Calculated properties

stishovite (SiO2) (P42/mnm) was studied in HSE06@PBE, where its calculated band gap equals 7.16 eV. As measured, it has an optical gap of 8.75 eV (single crystal, 290 K, optical absorption threshold).